First-principles data

crystal, space group, system, experimental value, functional, remark, highest optical phonon frequency at Γ [cm-1]
Au-Rh compound AuRh, P-6m2, same cell size and shape as IrRh, -, MACE-MPA-0 (machine-learned potential), without LO-TO splitting, 269
Ge1 Pt2 Si1 Ti2, R3m, -, -, DFT (r2SCAN), without LO-TO splitting, 328
As1 Mg1 Na1 O4, I-4, -, -, DFT (PBEsol), without LO-TO splitting, 822
AlSbAs2, Cm, -, -, PET-OMAD-S (machine-learned potential), without LO-TO splitting, 323
As1 Si1 Te2 Zr2, P-4m2, "biaxially strained by +2.25% in the (001) plane, cell otherwise fixed", -, rVV10, without LO-TO splitting, 311
Al3 As2 In1 Sb2, R3m, +3% isotropic strain within the (0001) plane, -, PET-OMAD-S (machine-learned potential), without LO-TO splitting, 346
Sr2Nb2O7, C2/m, -, "Sr2Nb2O7 (Cmc21): highest zone-centre phonon 864.9 cm⁻¹ (300 K, Raman scattering)", DFT (r2SCAN), without LO-TO splitting, 870
strontium cadmium mercury arsenide (Sr4CdHgAs4), Cm, +0.5% isotropic strain within the (001) plane, -, DFT (r2SCAN), without LO-TO splitting, 175
vanadium aluminum fluoride (VAl2F4), I4/mmm, -, -, DFT (r2SCAN), without LO-TO splitting, 657
Mg-La-Ag compound Mg4LaAg, P4/mmm, -, -, MACE-MPA-0 (machine-learned potential), without LO-TO splitting, 221
cadmium aluminum sulfide (CdAl2S4), P-42m, same cell size and shape as MgAl2S4, "unstrained CdAl2S4 (I-4): highest zone-centre phonon 449 cm⁻¹ (single crystal, Raman scattering)", DFT (r2SCAN), without LO-TO splitting, 484
magnesium copper sulfide (MgCu2S2), P-3m1, -, -, DFT (PBEsol), without LO-TO splitting, 314
titanium oxide (Ti3O), Cmmm, -, -, HSEsol, without LO-TO splitting, 639
Cd3 Hg2 S4 Se1, R3m, "biaxially strained by +3% in the (0001) plane, cell otherwise fixed", -, PET-OMat-S (machine-learned potential), without LO-TO splitting, 256
zirconium cobalt germanide (ZrCoGe), P4/nmm, -, -, DFT (r2SCAN), without LO-TO splitting, 293
SrPbSO6, P312, -, -, DFT (LDA), without LO-TO splitting, 722
Cd2HgZnTe4, P-4m2, -, -, DFT (PBEsol), without LO-TO splitting, 175
niobium vanadium nitride (NbVN2), Pmc21, -, -, DFT (PBEsol), without LO-TO splitting, 625
orthorhombic CuGeO3, -, -0.5% isotropic strain within the (001) plane, unstrained CuGeO3 (Pmma): highest zone-centre phonon 879 cm⁻¹ (Raman scattering), rVV10, not the ground state; without LO-TO splitting, 783
Se3 Ta1 Te1 W1, P3m1, +3% isotropic strain within the (0001) plane, -, rev-vdW-DF2, without LO-TO splitting, 269
Cd5 S1 Se5 Zn1, R3, "biaxially strained by +1% in the (0001) plane, cell otherwise fixed", -, PET-OMAD-S (machine-learned potential), without LO-TO splitting, 263
scandium indium zirconium oxide (ScInZr2O4), Cmmm, -, -, DFT (PBEsol), without LO-TO splitting, 565
Ge1 Si1 W2, Fm-3m, -, -, MACE-MPA-0 (machine-learned potential), without LO-TO splitting, 225
lead magnesium tin telluride (Pb2MgSnTe4), R3m, -2% isotropic strain within the (11-20) plane, -, DFT (r2SCAN), without LO-TO splitting, 215